Calculated properties

Experimentally, unstrained YCo5 (P6/mmm) has a saturation moment per atom of 1.35 μB. LDA predicts that CaCu5-type YCo5 (-1% (0001) biaxial strain) has a net magnetic moment of 1.08 μB/atom.
LDA gives La2FeAlO6 (lanthanum iron aluminum oxide) in P4/mmm (remark: doubtful) a net magnetic moment of 0.25 μB/atom.
r2SCAN+rVV10 predicts that Nd2PdO4 (neodymium palladium oxide) in I4/mmm has a net magnetic moment of 0.01 μB/atom.
GGA-PBE gives La2FeScO6 (lanthanum iron scandium oxide) in R-3 (-3% [0001] uniaxial strain) (remark: doubtful: the run may have ended in a false, metastable or unconverged electronic or spin state) a net magnetic moment of 0.10 μB/atom.
GGA-PBE predicts that Sr2MnFeO6 (strontium manganese iron oxide) in Fm-3m (at 7.5 GPa) has a net magnetic moment of 0.69 μB/atom.
LDA gives MoReSe3Te in P3m1 (at 1.5 GPa) a net magnetic moment of 0.04 μB/atom.
LDA gives Sr3Fe2O6 (strontium iron oxide) in I4/mmm a net magnetic moment of 0.63 μB/atom.
optB86b-vdW predicts that the Mn-Fe-Ga compound Mn3Fe3Ga2 in C2/m (+2.4% biaxial strain parallel to (010), zero out-of-plane strain) has a net magnetic moment of 1.32 μB/atom.
PBEsol+D3 predicts that PrBiSe2Cl2 in P4mm has a net magnetic moment of 0.33 μB/atom.
r²SCAN predicts that K2Co2P2O9 in P-1 has a net magnetic moment of 0.00 μB/atom.
r²SCAN gives TlFeSi2O6 in C222 a net magnetic moment of 0.00 μB/atom.
As measured, CrTe1.6 (alloy, C2/m) at ambient pressure has a saturation moment per atom of 0.9231 μB (saturation magnetization). GGA-PBE predicts that Cr5Te8 (chromium telluride) in P-3m1 (at 0.5 GPa) has a net magnetic moment of 1.10 μB/atom.
LDA gives TaMoIrCo5 in Amm2 (+3% biaxial strain in the (001) plane) a net magnetic moment of 0.14 μB/atom.
r²SCAN predicts that hübnerite (manganese(II) tungstate) (spins antiparallel between neighbouring (001) planes) has a net magnetic moment of 0.00 μB/atom.
GGA-PBEsol gives RuCo3Ag2 in Pmmm (on the lattice of RuCo3Ni2) a net magnetic moment of 0.84 μB/atom.
LDA gives CoAl in R-3m (spins alternating (11-20) planes) a net magnetic moment of 0.00 μB/atom.